Computed values

* aluminium nitride (AlN) (P-6m2): r²SCANh calculated band-gap energy 1.39 eV; vs experimental value: AlN (wurtzite, P63mc): band gap = 6.2 eV (300 K, direct)
* trigonal tellurium (P3121), -3% biaxial strain in the (0001) plane: PBEsol+D3 calculated band-gap energy 0.00 eV; vs experimental value: unstrained Te (P3121): band gap = 0.34 eV (298 K)
* CdMnTe2 (Pmmm): revTPSS calculated band-gap energy 0.00 eV; vs experimental value: CdMnTe2 (alloy, F-43m): band gap = 2.1 eV (293 K, optical absorption edge)
* tantalum disilicide (TaSi2) (Fm-3m): GGA-PBEsol calculated band-gap energy 0.00 eV; vs experimental value: TaSi2 (P6422): band gap = 0 eV (a metal, no gap)